Computed values

| Compound | Space group | Functional | Remark | Result | measured |
|---|---|---|---|---|---|
| N2 O1 Zr2 | I4/mmm, tetragonal | PBEsol | doubtful | theoretical density 4.283 g/cm³ | - |
| Nb2O5 | P2/m | PBEsol | - | theoretical density 4.599 g/cm³; average nearest-neighbor distance 1.919 Å; lattice parameter along the a axis 3.831 Å; lattice constant b 3.846 Å; unit cell dimension c 6.746 Å; angle β between the conventional lattice vectors a and c 105.1 deg | density 4.55 g/cm³ (H-Nb2O5), a = 21.08, b = 3.83, c = 19.33 Å (298 K, powder X-ray diffraction, on the paper's own axes) |
| ordered Ga0.5In1.5O3 | R3, rhombohedral | LDA | - | theoretical density 7.292 g/cm³; average nearest-neighbor distance 2.030 Å; lattice parameter along the a axis 5.346 Å; unit cell dimension c 14.08 Å; average distance from the In site to its 6 nearest neighbors 2.174 Å | - |
| B2 C1 V3 | Amm2, orthorhombic | r2SCAN | - | theoretical density 5.292 g/cm³; average nearest-neighbor distance 1.873 Å; lattice parameter along the a axis 6.171 Å; lattice constant b 7.335 Å; unit cell dimension c 5.170 Å; average V-site bond length (first coordination sphere) 2.194 Å | - |